Compound	Space group	System	Functional	Remark	Result	measured
MgGa2P2	R-3m	-	MACE-MPA-0 (machine-learned potential)	-	volume 19.8 Å³ per atom	-
VTiHf₂O₈	Cm	-2.25% uniaxial strain parallel to [001]	CHGNet 0.3.0+D3(BJ) (machine-learned potential)	-	volume 13.1 Å³ per atom	-
WNbO₅	I4mm	-	PBE	doubtful: it includes the strain energy of another functional's geometry	formation energy -2.23 eV per atom	-
Chevrel-phase TlMo₆S₈	-	-	PBE	-	density of states within about 0.4 eV of the Fermi level 0.598 states/eV per atom	-
BaSe	P6₃/mmc	under a pressure of 0.5 GPa, initially wurtzite-type	r²SCAN+D3(BJ)	-	enthalpy relative to the rocksalt structure 194.3 meV/atom	-
NbRuSr₂O₆	C2/m	-1% uniaxial strain parallel to [010]	PBE	-	density of states within about 0.2 eV of the Fermi level 0.315 states/eV per atom; spin polarisation near the Fermi level -82.32 %; largest spin moment on one atom 0.795 μB	-
CdGeCl₆	-	atomically thin sheet	PBEsol	-	ionization energy 7.67 eV	-
HfSiC2	P3m1	-	PBE	-	lowest optical phonon at the zone centre (negative if imaginary) 13.86 cm⁻¹	-
CuS	Pmmn	-	PBE+D3(BJ)	-	volume 15.3 Å³ per atom	CuS (P63/mmc): volume = 17.01 Å³/atom (diffraction)
wurtzite MgO	-	-	SevenNet-0 (machine-learned potential)	-	volume 12.2 Å³ per atom	MgO (Fm-3m): volume = 9.34 Å³/atom (diffraction)
WMo	Cmmm	-1.6% uniaxial strain along [001]	EAM (force field)	-	energy relative to the unstrained cell 4.662 meV/atom; uniaxial stress, positive in tension -5.857 GPa	-
LiGaS2	P21	-	HSE06@PBE	-	calculated band gap 3.53 eV	LiGaS2 (orthorhombic Pna21): band gap = 4.15 eV (single crystal, optical absorption)
Ba2NbZrO6	P4/mmm	-1.5% biaxial strain in the (100) plane	SevenNet-0 (machine-learned potential)	-	energy relative to the unstrained cell 6.710 meV/atom; mean in-plane stress, positive in tension -4.957 GPa	-
ordered GaSe₀.₇₅S₀.₂₅	P3m1	-	PBEsol+D3	-	volume 23.0 Å³ per atom	-
Al₂CuNi	P4/mmm	+3% uniaxial strain parallel to [001]	r²SCAN	-	volume 12.4 Å³ per atom	-
ordered Ge₀.₇₅Si₀.₂₅	P4̄m2	-	PET-OMat-S (machine-learned potential)	-	lowest optical phonon at the zone centre (negative if imaginary) 88.45 cm⁻¹	-
anatase-type ZrO₂	-	-2.25% uniaxial strain parallel to [001]	rigid-ion Morse (force field)	-	energy relative to the unstrained cell 4.144 meV/atom; uniaxial stress, positive in tension -4.133 GPa	-
Ti₂ScKO₆	Pmm2	-	r²SCAN	-	calculated band gap 3.55 eV	-
ordered Mg₀.₂Cd₀.₂Zn₀.₆O	R3m	-	SevenNet-l3i5+D3(BJ) (machine-learned potential)	-	volume 12.9 Å³ per atom	-
Ti₂PbSrO₆	Pmm2	+2.4% (100) biaxial strain, out-of-plane dimension fixed	PBEsol	without LO-TO splitting	highest zone-center phonon 654 cm⁻¹	-
GaAl₂Au₃Se₆	Cm	-	PBE	-	density of states within about 0.4 eV of the Fermi level 0.265 states/eV per atom	-
CrMoC2	R-3m	+2% biaxial strain in the (0001) plane, other dimensions held	rSCAN	-	magnetic moment 0.51 μB per atom	-
SrPbZr2O6	I-42m	-3% biaxial strain in the (001) plane	mBJ	-	electron effective mass 0.88 electron masses	-
ordered CoGe₁.₇₅Si₀.₂₅	C2	+0.75% uniaxial strain parallel to [100]	PBE	-	longest distance from Si to its first shell of neighbours 2.424 Å; mean transverse strain -0.187 %	-
CaB₂PtO₆	R3̄	+1% (101̄0) biaxial strain	PBE	-	energy relative to the unstrained cell 1.134 meV/atom; mean in-plane stress, positive in tension 1.959 GPa	-
Cr₂CdTe₄	Fd3̄m	-	LDA	-	magnetic moment 0.85 μB per atom	-
TaAlO₄	C2/m	-1% uniaxial strain parallel to [010]	PBE	-	lattice constant a 12.31 Å; lattice constant b 3.774 Å; lattice constant c 6.528 Å; density 6.254 g/cm³; mean distance to the nearest neighbour 1.875 Å; shortest distance from Ta to its first shell of neighbours 1.822 Å	TaAlO4 (C2/m): a = 12.135, b = 3.776, c = 6.449 Å (database entry for the structure in Z. Anorg. Allg. Chem. 596, on the paper's own axes); unstrained TaAlO4 (alumotantite, Pbcn): density = 7.47 g/cm³
V₂Hf₂Pb₄O₁₃	Imm2	-	PBE+U	-	magnetic moment 0.00 μB per atom	-
Al₂Ga₃InN₆	Cm	+1.5% (001) biaxial strain, out-of-plane dimension fixed	SevenNet-0 (machine-learned potential)	-	energy relative to the unstrained cell 7.113 meV/atom; mean in-plane stress, positive in tension 6.120 GPa	-
ε-FeSi	P213	-	WC	-	bulk modulus 224 GPa	bulk modulus = 168.9 GPa (ultrasonic interferometry with synchrotron X-rays)
AgB₄Ge	Pmmm	-	PBE	-	volume 10.6 Å³ per atom	-
ordered Cd₀.₅Hg₀.₅Br₂	-	atomically thin sheet	PBE	-	ionization energy 7.08 eV	-